Calculations on PtBi2 [Fm-3m, #225] with DFT-r2SCAN yield a phonon-limited resistivity at 300 K along the best direction in r2SCAN of 11.80 μΩ cm, a ratio of the highest to the lowest resistivity by direction in r2SCAN of 1, a phonon-limited resistivity at 77 K by Ziman's formula in r2SCAN of 2.62 μΩ cm, a rise of the phonon-limited resistivity with temperature at 300 K in r2SCAN of 0.341 % per K, a Drude lifetime of the electrons at 300 K in r2SCAN of 12.1 fs and a plasma energy in r2SCAN of 5.86 eV.

Calculations on Sc2RhIr [Fm-3m, #225] with DFT-r2SCAN yield a phonon-limited resistivity at 300 K along the best direction in r2SCAN of 4.48 μΩ cm, a ratio of the highest to the lowest resistivity by direction in r2SCAN of 1, a phonon-limited resistivity at 77 K by Ziman's formula in r2SCAN of 0.62 μΩ cm, a rise of the phonon-limited resistivity with temperature at 300 K in r2SCAN of 0.375 % per K, a Drude lifetime of the electrons at 300 K in r2SCAN of 76.5 fs and a plasma energy in r2SCAN of 3.78 eV.

Calculations on MgCu2-type CaAl2 with DFT-r2SCAN yield a phonon-limited resistivity at 300 K along the best direction in r2SCAN of 10.13 μΩ cm, a ratio of the highest to the lowest resistivity by direction in r2SCAN of 1, a phonon-limited resistivity at 77 K by Ziman's formula in r2SCAN of 1.00 μΩ cm, a rise of the phonon-limited resistivity with temperature at 300 K in r2SCAN of 0.39 % per K, a Drude lifetime of the electrons at 300 K in r2SCAN of 13.4 fs and a plasma energy in r2SCAN of 6.01 eV.

With DFT-r2SCAN, we obtain for PdRhO2 [R-3m, #166] a phonon-limited resistivity at 300 K along the best direction in r2SCAN of 9.02 μΩ cm, a ratio of the highest to the lowest resistivity by direction in r2SCAN of 259.58, a phonon-limited resistivity at 77 K by Ziman's formula in r2SCAN of 2.56 μΩ cm, a rise of the phonon-limited resistivity with temperature at 300 K in r2SCAN of 0.36 % per K, a Drude lifetime of the electrons at 300 K in r2SCAN of 31.6 fs and a plasma energy in r2SCAN of 3.38 eV.

With DFT-r2SCAN, we obtain for potarite (PdHg) a phonon-limited resistivity at 300 K along the best direction in r2SCAN of 2.98 μΩ cm, a ratio of the highest to the lowest resistivity by direction in r2SCAN of 1.85, a phonon-limited resistivity at 77 K by Ziman's formula of 0.91 μΩ cm, a rise of the phonon-limited resistivity with temperature at 300 K in r2SCAN of 0.343 % per K, a Drude lifetime of the electrons at 300 K in r2SCAN of 25.4 fs and a plasma energy in r2SCAN of 6.70 eV.

Calculations on rock-salt HfC with DFT-r2SCAN yield a phonon-limited resistivity at 300 K along the best direction in r2SCAN of 12.98 μΩ cm, a ratio of the highest to the lowest resistivity by direction in r2SCAN of 1, a phonon-limited resistivity at 77 K by Ziman's formula in r2SCAN of 0.96 μΩ cm, a rise of the phonon-limited resistivity with temperature at 300 K in r2SCAN of 0.51 % per K, a Drude lifetime of the electrons at 300 K in r2SCAN of 27.9 fs and a plasma energy in r2SCAN of 3.67 eV.

Calculations on ScBeC [P-6m2, #187] with DFT-r2SCAN yield a phonon-limited resistivity at 300 K along the best direction in r2SCAN of 13.28 μΩ cm.

Calculations on ZrSiS [P4/nmm, #129] with DFT-r2SCAN yield a phonon-limited resistivity at 300 K along the best direction in r2SCAN of 13.75 μΩ cm, a ratio of the highest to the lowest resistivity by direction in r2SCAN of 7.42, a phonon-limited resistivity at 77 K by Ziman's formula in r2SCAN of 1.42 μΩ cm, a rise of the phonon-limited resistivity with temperature at 300 K in r2SCAN of 0.42 % per K, a Drude lifetime of the electrons at 300 K in r2SCAN of 39.8 fs and a plasma energy in r2SCAN of 2.52 eV. When it is measured, the plasma energy is 3.17 eV (in the basal plane, 295 K, polarised reflectivity).

Calculations on CsRh2As2 [I4/mmm] with DFT-r2SCAN yield a phonon-limited resistivity at 300 K along the best direction in r2SCAN of 16.22 μΩ cm, a ratio of the highest to the lowest resistivity by direction in r2SCAN of 8.68, a phonon-limited resistivity at 77 K by Ziman's formula in r2SCAN of 3.72 μΩ cm, a rise of the phonon-limited resistivity with temperature at 300 K in r2SCAN of 0.36 % per K, a Drude lifetime of the electrons at 300 K in r2SCAN of 19.8 fs and a plasma energy in r2SCAN of 3.27 eV.

Calculations on V6IrGa [Pm-3, #200] with DFT-r2SCAN yield a phonon-limited resistivity at 300 K along the best direction in r2SCAN of 78.32 μΩ cm, a ratio of the highest to the lowest resistivity by direction in r2SCAN of 1, a phonon-limited resistivity at 77 K by Ziman's formula in r2SCAN of 7.59 μΩ cm, a rise of the phonon-limited resistivity with temperature at 300 K in r2SCAN of 0.391 % per K, a Drude lifetime of the electrons at 300 K in r2SCAN of 6.9 fs and a plasma energy in r2SCAN of 3.00 eV.

With DFT-r2SCAN, we obtain for YPd2Al3 [P6/mmm, #191] a phonon-limited resistivity at 300 K along the best direction in r2SCAN of 10.74 μΩ cm, a ratio of the highest to the lowest resistivity by direction in r2SCAN of 1.6, a phonon-limited resistivity at 77 K by Ziman's formula in r2SCAN of 2.21 μΩ cm, a rise of the phonon-limited resistivity with temperature at 300 K of 0.37 % per K, a Drude lifetime of the electrons at 300 K in r2SCAN of 11.5 fs and a plasma energy in r2SCAN of 5.45 eV.

With DFT-r2SCAN, we obtain for YSiH [Cmcm, #63] a phonon-limited resistivity at 300 K along the best direction in r2SCAN of 11.68 μΩ cm.

Calculations on Sc3SnC [Pm-3m] with DFT-r2SCAN yield a phonon-limited resistivity at 300 K along the best direction in r2SCAN of 25.51 μΩ cm, a ratio of the highest to the lowest resistivity by direction in r2SCAN of 1, a phonon-limited resistivity at 77 K by Ziman's formula in r2SCAN of 2.27 μΩ cm, a rise of the phonon-limited resistivity with temperature at 300 K in r2SCAN of 0.411 % per K, a Drude lifetime of the electrons at 300 K in r2SCAN of 21.2 fs and a plasma energy in r2SCAN of 3.01 eV.

With DFT-r2SCAN, we obtain for fluorite-type LaH2 [Fm-3m, #225] a phonon-limited resistivity at 300 K along the best direction in r2SCAN of 21.12 μΩ cm.

Calculations on B2 RhAl with DFT-r2SCAN yield a phonon-limited resistivity at 300 K along the best direction in r2SCAN of 4.22 μΩ cm, a ratio of the highest to the lowest resistivity by direction in r2SCAN of 1, a phonon-limited resistivity at 77 K by Ziman's formula in r2SCAN of 0.48 μΩ cm, a rise of the phonon-limited resistivity with temperature at 300 K in r2SCAN of 0.39 % per K, a Drude lifetime of the electrons at 300 K of 46.9 fs and a plasma energy in r2SCAN of 4.97 eV.

Calculations on SrCuSi [P6_3/mmc, #194] with DFT-r2SCAN yield a phonon-limited resistivity at 300 K along the best direction in r2SCAN of 15.15 μΩ cm, a ratio of the highest to the lowest resistivity by direction in r2SCAN of 28.38, a phonon-limited resistivity at 77 K by Ziman's formula in r2SCAN of 3.30 μΩ cm, a rise of the phonon-limited resistivity with temperature at 300 K of 0.369 % per K, a Drude lifetime of the electrons at 300 K in r2SCAN of 9.3 fs and a plasma energy in r2SCAN of 4.85 eV.